Calculated properties

Ti₃SnC₄ [P4̄3m, #215] was studied in r2SCAN+SOC, where its enthalpy of formation equals -0.06 eV atom⁻¹.
In₃GaNAs₃ [Pmm2, #25] was studied in PBE+D3, where its atomic volume equals 23.9 A^3/atom.
In experiments on K2SnCl6 (P21/c), a = 6.983, b = 7.012 Å (40 K, neutron powder diffraction, on the paper's own axes). In experiments on K2SnCl6 (cubic, Fm-3m), the density is 2.71 g/cm³. K2SnCl6 [P21/c] was studied in PBE, where its ρ equals 2.454 g/cm³, its average nearest-neighbour interatomic distance equals 2.639 Å, its cell length a equals 7.226 Å, its cell parameter along the b axis equals 7.600 Å, its length of lattice vector c equals 12.32 Å and its β (conventional cell) equals 125.0 °.
Measurements on unstrained Ga2PAs (alloy, F-43m) find a band gap of 2.0 eV (300 K). Within PBE, CuPt-ordered Ga2PAs [R3m] (+1% uniaxial strain along [11-20]) is found to have a calculated electronic band gap of 0.66 eV.
MnCo [Pm3̄m, #221] (under biaxial strain of -3% in the (111) plane) was studied in LDA, where its atomic volume equals 10.4 A^3/atom.
Experiment gives unstrained CaMoO4 (tetragonal scheelite, I41/a) a band gap of 4.5 eV (single crystal, optical absorption). scheelite-type calcium molybdate (under biaxial strain of -1.5% in the (001) plane) was studied in HSE06@PBE, where its calculated direct gap E_g,dir equals 5.270 eV.
Within r²SCAN, Zn₂GeSiN₄ [P2₁, #4] ([001]–[010] shear strain: +2.25%) is found to have an average nearest-neighbour interatomic distance of 1.840 Å, a distance from germanium to the closest atom in its first coordination shell of 1.838 Å and a longest Ge–X distance (X = first-shell neighbor) of 1.864 Å.
CsAu3O2 [P-3m1] was studied in PBE, where its directional harmonic mean hole mass ⟨1/m_h*⟩⁻¹ equals 0.646 mₑ.
A two-dimensional (2D) nanosheet of arsenic (strained -2% along both in-plane axes) was studied in PBEsol, where its mean normal membrane stress (tension positive) equals -1.916 N/m.
Within HSE06, HfSnGeSiO8 [Pmmm] is found to have a calculated direct gap E_g,dir of 3.178 eV.
Within r²SCAN, InCu₂ [P3̄m1, #164] is found to have a ρ of 8.555 g/cm³, an average nearest-neighbour interatomic distance of 2.589 Å, a cell length a of 2.949 Å, a length of lattice vector c of 6.236 Å and an average of the 12 shortest interatomic distances from the In site of 2.869 Å.
Within SCAN, CoMg₂ [P3̄m1, #164] is found to have a mean density of states in a window of roughly ±0.2 eV centred on E_F of 0.386 states/eV per atom, a spin polarization near the Fermi level of -30.21 % and a max. atomic spin moment m_s of 1.678 μB.
Within SevenNet-0 (machine-learned potential), InGaNAs [R3m, #160] (remark: without LO-TO splitting) is found to have a top zone-centre optical mode of 479 cm^-1.
W2Mo2S5Se3 [P3m1] (-1.5% biaxial strain in the (0001) plane) was studied in GFN1-xTB (tight binding) (remark: doubtful: it relaxed to a cell whose proportions differ from the given one's by over 8%), where its calculated direct gap E_g,dir equals 0.231 eV.
Within PBE, WMoN₂ [P3m1, #156] (remark: doubtful) is found to have a mean Fermi speed of 3.508 10⁵ m/s.
Experimentally, Te (P3121) has a volume of 33.94 Å³/atom (diffraction). tellurium [C2/m, #12] was studied in PBE, where its atomic volume equals 33.0 A^3/atom.
Within PBEsol, SnSi₄C₂Ge₃ [Cm, #8] (-1% uniaxial deformation along [001]) is found to have a calculated electronic band gap of 0.00 eV.
Within PBE, Ga₂AlAs₃ [P6₃mc, #186] is found to have a ρ of 4.574 g/cm³, an average nearest-neighbour interatomic distance of 2.483 Å, a cell length a of 4.049 Å and a length of lattice vector c of 20.01 Å.
Within LDA, cesium zinc trifluoride [Pm3̄m, #221] (remark: doubtful) is found to have a directional harmonic mean hole mass ⟨1/m_h*⟩⁻¹ of 1.148 mₑ.
In the lab, Ge (Fd-3m) shows a highest zone-centre phonon of 300 cm⁻¹ (at room temperature, by Raman spectroscopy, on intrinsic Ge). 4H-Ge [P63/mmc] (+1.12% shear strain between [1-100] and [0001]) was studied in PBEsol (remark: without LO-TO splitting), where its top zone-centre optical mode equals 290 cm^-1.
Within PBEsol, SrAlGe [P-6m2] (remark: without LO-TO splitting) is found to have a top zone-centre optical mode of 356 cm^-1.
As measured, unstrained CaTe (Fm-3m) has an optical gap of 4.1 eV. rock salt calcium telluride (-1% uniaxial deformation along [001]) was studied in GW (G0W0 from PBE) (remark: doubtful: the result may have an error that comes from the set-up or the analysis), where its calculated electronic band gap equals 2.69 eV.
Ge₄SSe₂Te [Pm, #6] (under biaxial strain of +1% in the (001) plane) was studied in r²SCAN, where its CBM effective mass equals 0.24 mₑ.
TiVO₃ [R3c, #161] (under biaxial strain of -1% in the (101̄0) plane) was studied in r²SCAN, where its atomic volume equals 10.2 A^3/atom.
Within PBE, Nb₂CuCo [P4/mmm, #123] (uniaxial ε_[110] = -3%, ε_⊥ = 0) is found to have a mean density of states in a window of roughly ±0.4 eV centred on E_F of 0.931 states/eV per atom, a max. atomic spin moment m_s of 0.555 μB, an energy difference ΔE with respect to the unstrained lattice of 8.715 meV atom⁻¹ and a uniaxial normal stress (compression negative) of -6.185 GPa.
Within PBEsol, Ba₂ScNbO₆ [P4/mmm, #123] (under biaxial strain of -2% in the (001) plane) is found to have a cell length a of 4.011 Å, a length of lattice vector c of 8.368 Å, a ρ of 6.271 g/cm³, an average nearest-neighbour interatomic distance of 2.146 Å, a distance from barium to the closest atom in its first coordination shell of 2.780 Å and a longest Ba–X distance (X = first-shell neighbor) of 3.021 Å.
As measured, CoCr2O4 (Fd-3m) has a saturation moment per atom of 0.0257 μB (spinel, 0 K). Within PBE+U, spinel CoCr2O4 [Fd-3m] is found to have a net magnetic moment μ of 0.43 μB per atom.
Within PBE, SrCaRu2O6 [I-42m] is found to have an enthalpy of formation of -1.80 eV atom⁻¹.
HfZr2O6 [Immm] (at 12 GPa) was studied in PET-OMat-S (machine-learned potential), where its atomic volume equals 10.6 A^3/atom.
Measurements on unstrained LaNbO4 (monoclinic fergusonite, C2/c) find a band gap of 4.35 eV (powder, UV-vis diffuse reflectance). Within PBE, scheelite lanthanum niobate (under biaxial strain of +3% in the (001) plane) is found to have a calculated direct gap E_g,dir of 4.019 eV.
Within r²SCAN, LiInOTe [Pmm2, #25] (under biaxial strain of -2.25% in the (001) plane) (remark: doubtful: it relaxed to a cell whose proportions differ from the given one's by over 8%) is found to have a mean density of states in a window of roughly ±0.2 eV centred on E_F of 0.207 states/eV per atom, a mean Fermi speed of 4.477 10⁵ m/s, an energy difference ΔE with respect to the unstrained lattice of 2.596 meV atom⁻¹ and an average in-plane stress (σ_xx + σ_yy)/2 (tensile > 0) of -0.885 GPa.
Ba₃ZrTi₂O₉ [Pmm2, #25] (under 6 GPa pressure) was studied in PBE (remark: doubtful), where its directional harmonic mean hole mass ⟨1/m_h*⟩⁻¹ equals 1.199 mₑ.